According to DFT-r2SCAN, Ba2ZrPoO6 (space group Fm-3m, cubic) has a magnetic moment per atom of 0.0 μB per atom. According to DFT-r2SCAN, titanium monotelluride (TiTe) (space group P4/nmm, tetragonal) has a V/N of 24 Å³ per atom. Measurements on TiTe (P63/mmc) find a volume of 20.34 Å³/atom (diffraction). According to DFT-r2SCAN, the (010) Hf2Ta2HgSi surface (space group F222, orthorhombic) has a surface energy γ of 2.3 J/m^2. At the DFT-r2SCAN level, Ce2CrN3 (space group Immm, orthorhombic) shows a shear modulus G of 106 GPa and a Young's modulus of elasticity of 266 GPa. At the PBEsol+DMFT at 600 K level, CoI2O8 (space group Ama2, orthorhombic) (double counting: following, kelvin: 600) shows a magnetic-ion contribution to the states at the poorer edge of that gap of 65 %. According to r²SCAN+U, iron trifluoride (FeF3) (space group P6_3/mmc, hexagonal) has a V/N of 16 Å³ per atom. Experiment gives FeF3 (R-3c) a volume of 12.98 Å³/atom (diffraction). According to DFT-r2SCAN, NdMnSbO (space group P4/nmm, tetragonal) has a V/N of 21 Å³ per atom. According to DFT-r2SCAN, the (001) V2Fe4BeSi surface (space group P4/mmm, tetragonal) (no spin) has a surface energy γ of 4.0 J/m^2.